GGA-PBEsol predicts that GaBP2 (P3m1) has a calculated largest eigenvalue gap in the neighborhood of the Fermi level of 0.318 eV and a calculated highest occupied to lowest unoccupied eigenvalue gap of 0.318 eV.
GGA-PBE gives a slab cut parallel to the (001) plane of PdAg2 (~9 Å thick ({110} of the parent cubic lattice), outermost Ag replaced by Cu) an electronic DOS g(EF) of 0.323 states/eV per atom.
GGA-PBE predicts that the (100) surface of LaNi2Ge2 (I4/mmm) (8.3 Å film) (remark: doubtful: it includes the strain energy of another functional's geometry) has a specific surface energy of 1.18 J/m2.
GGA-PBE gives a sheet of GeTe a calculated band-gap energy of 0.85 eV.
PBE+D4 predicts that InAl2PAs2 (Cm) (remark: doubtful) has an electron band mass of 0.35 m₀.
PBE+U gives a neutral Ti-on-Ba antisite in Ba2ZrTiO6 (Fm-3m) (30-atom cell) (remark: doubtful: the moment doesn't fit the electron count, so bands are partly filled on this k-mesh) a net spin magnetization integrated over the cell of 1.875 μB and a maximum local spin moment of 1.073 μB.
WC predicts that a free-standing 2D crystal of Sb2Te3 (diantimony tritelluride) has a CBM depth below vacuum of 4.43 eV.
As measured, LiF (Fm-3m) has a band gap of 14.2 eV (single crystal, direct). HSE06@PBE predicts that rock-salt lithium fluoride has a calculated band-gap energy of 11.53 eV.
GGA-PBEsol predicts that N substituting for C (site 2 of 3) in SnC (P63mc) (1 in 24) (remark: doubtful: the moment doesn't fit the electron count, so bands are partly filled on this k-mesh) has a net spin magnetization integrated over the cell of 0.556 μB and a maximum local spin moment of 0.066 μB.
PW91 predicts that a (010) slab of TiSi (titanium monosilicide) (Cmmm) (film thickness 12.4 Å) (remark: doubtful: it includes the strain energy of another functional's geometry) has a specific surface energy of 1.06 J/m2.
GGA-PBEsol gives the (001) surface of FeB (Cmcm) (5.9 Å film) a D(E) averaged from about 0.2 eV below to about 0.2 eV above EF of 0.786 states/eV per atom, a spin polarization ratio near the Fermi energy of -51.34 % and a maximum local spin moment of 1.627 μB.
r²SCAN predicts that the antifluorite dilithium oxide(311) surface (film thickness 12.6 Å) has a CBM depth below vacuum of 1.31 eV.
GGA-PBEsol predicts that Ti substituting for Ta in TaNbCo6 (P4/mmm) (1 in 4) has a D(E) averaged from about 0.4 eV below to about 0.4 eV above EF of 1.096 states/eV per atom.
Experimentally, BP (F-43m) has a formation enthalpy of -115 kJ/mol (give or take 0.024, from β-rhombohedral boron and white phosphorus, at 298 K, by fluorine combustion calorimetry). GGA-PBE gives zinc-blende boron monophosphide (F-43m) a ΔEf of -0.43 eV/atom.
GGA-PBEsol gives the CuMnAs(100) surface (P4/nmm) (film thickness 7.1 Å) (remark: not the ground state) a magnetic moment of 1.04 μ_B/atom.
GGA-PBEsol predicts that a B substitutional on Si (site 2 of 3) in TiSiC2 (P3m1) (sublattice concentration 1/9) has an a of 3.165 Å, a c-axis lattice parameter of 15.74 Å, an avg. dopant–NN distance (4 neighbors) of 1.770 Å and a relative change in volume per atom of -1.763 %.
HSE06@PBE gives a free-standing 2D crystal of ordered W0.5Mo0.5O3 (Pm) (1L nanosheet) a calculated minimum direct band gap of 3.782 eV.
rev-vdW-DF2 gives the ScAl5N6(010) surface (C2/m) (film thickness 8.8 Å) a calculated band-gap energy of 0.82 eV.
r²SCAN predicts that a neutral Sn vacancy in SnCdSeTe (R3m) (28-atom simulation cell) has a D(E) averaged from about 0.4 eV below to about 0.4 eV above EF of 0.253 states/eV per atom.
GGA-PBE gives the KNdO2(11-20) surface (R-3m) (film thickness 5.4 Å) a specific surface energy of 0.87 J/m2.
GGA-PBEsol predicts that ordered NaBr0.75Cl0.25 (Pm-3m) has a NaCl–NaBr mixing energy (Fm-3m endmembers as reference) of 8.267 meV/atom.
GGA-PBEsol gives the AuGaTe2(11-20) surface (P3m1) (film thickness 4.4 Å) (remark: doubtful: it includes the strain energy of another functional's geometry) a specific surface energy of 0.14 J/m2.
As measured, TiN (Fm-3m) has a work function of 4.6 eV. rev-vdW-DF2 gives the rock-salt titanium(III) nitride(110) surface (film thickness 8.9 Å) an E_vac − EF of 3.37 eV.
AM05 predicts that a free-standing 2D crystal of ordered Hf0.5Ti0.5Te0.5Se1.5 (remark: doubtful) has a D(E) averaged from about 0.4 eV below to about 0.4 eV above EF of 0.274 states/eV per atom.
When undoped LaZnPO (P4/nmm) is measured, the band gap is 1.5 eV (approximate). GGA-PBE gives a neutral Zn vacancy in LaZnPO (P4/nmm) (biaxially strained by -2.4% in the (001) plane (ordered-cell indices), supercell of 32 atoms) a calculated largest eigenvalue gap in the neighborhood of the Fermi level of 0.986 eV and a calculated highest occupied to lowest unoccupied eigenvalue gap of 0.000 eV.
GGA-PBE gives the ScTaRu2Si2(100) surface (Pmn21) (film thickness 4.0 Å) an avg. NN distance rNN of 2.473 Å, a distance between the top and bottom atomic planes of the slab of 2.637 Å and a minimum distance between any two atoms of 2.352 Å.
r2SCAN+SOC predicts that the ThCd3(0001) surface (P63/mmc) (film thickness 7.3 Å) (remark: doubtful) has a D(E) averaged from about 0.2 eV below to about 0.2 eV above EF of 0.728 states/eV per atom.
PET-OMat-S+D3(BJ) (machine-learned potential) gives a sheet of W2Se3Te (Pmc21) (1 layer) a ΔEf of -0.31 eV/atom.
EAM (force field) gives the (101) surface of L10 NiFe (P4/mmm) (4.1 Å film) a specific surface energy of 1.75 J/m2.
PET-OMat-S (machine-learned potential) predicts that a neutral I vacancy in AgI (silver monoiodide) (I-4m2) (+3% biaxial (001) strain, 32-atom supercell, Ag-rich conditions) has a defect formation enthalpy ΔHf of 1.40 eV.
LDA predicts that the Ta3Ge2Si4(001) surface (C222) (film thickness 19.9 Å) has a D(E) averaged from about 0.2 eV below to about 0.2 eV above EF of 0.533 states/eV per atom.
r²SCAN predicts that the AlGa2N3(100) surface (Imm2) (film thickness 4.7 Å) has an avg. NN distance rNN of 1.840 Å, a distance between the top and bottom atomic planes of the slab of 3.217 Å and a minimum distance between any two atoms of 1.788 Å.